tetragonal Mn₂Sb (space group #129), +4.5% shear strain between [001] and [110] | DFT (LDA) (remark: not the ground state) | N(E) within ~0.2 eV of E_F: 1.099 states/eV per atom | spin polarization ratio near the Fermi energy: 3.44 % | maximum spin magnetic moment on a single atom: 2.712 μ_B; vs expt.: unstrained Mn2Sb (Cu2Sb type, P4/nmm): ordered moment 3.9 μB (for Mn, Mn2 site, antiparallel to Mn1)
monoclinic TiSiN₂O (space group #4), +3% biaxial strain in the (001) plane | PET-OMat-S (machine-learned potential) | V/N: 14.6 Å^3/atom
rhombohedral Na₃AgO₂ (space group #166) | DFT (PBEsol) | enthalpy of formation: -0.87 eV/atom
monoclinic ordered Si₀.₅Ge₂.₅N₄ (space group #6), -1.5% biaxial strain in the (001) plane | LAK | calculated band-gap energy: 3.50 eV
half-Heusler BiPtLu (space group #216) | DFT (LDA) (remark: doubtful) | N(E) within ~0.2 eV of E_F: 0.057 states/eV per atom
delafossite LaCuO2 (space group R-3m), -0.75% biaxial strain in the (0001) plane | DFT (PBE) | (0001) out-of-plane strain: 0.558 %
orthorhombic MoTa (space group #65) | DFT (PBEsol) | density of states at the Fermi level: 0.705 states/eV per atom | Fermi velocity averaged over the Fermi surface: 6.553 10⁵ m/s
triclinic AlMnO₃ (space group #2), -1.2% biaxial strain in the (001) plane | MACE-MPA-0 (machine-learned potential) | V/N: 9.7 Å^3/atom
hexagonal Ti₂Nb₃Si₃ (space group #193) | PET-OMAD-S (machine-learned potential) (remark: without LO-TO splitting) | top zone-centre optical mode: 418 cm⁻¹
orthorhombic TiO₂ (space group #62) | SevenNet-l3i5 (machine-learned potential) | V/N: 17.1 Å^3/atom; vs expt.: TiO2 (P42/mnm): volume 10.41 Å³/atom (diffraction)
BaHgS2 (space group R-3m) | DFT (r2SCAN) | elastic tensor component C44: 0.16 GPa
tetragonal TiZrBa₂O₆ (space group #123), +2% biaxial strain in the (110) plane | DFT (PBEsol) | electron band mass: 0.63 m₀
ZrSi2C3 (space group P3m1) | SevenNet-0 (machine-learned potential) | enthalpy of formation: -0.14 eV/atom
zincblende InP, -4.5% biaxial strain in the (001) plane, other dimensions held | Vashishta (force field) | softest optical mode frequency at q = 0 (negative if unstable): 392.2 cm⁻¹
fcc Ti, +3% biaxial strain in the (110) plane | DFT (PBEsol) | V/N: 17.1 Å^3/atom; vs expt.: unstrained Ti (P63/mmc): volume 17.66 Å³/atom (diffraction)
YScGaN3 (space group P3m1), -1.2% biaxial strain in the (0001) plane | DFT (PBEsol) | total (electronic + ionic) dielectric constant: 47.1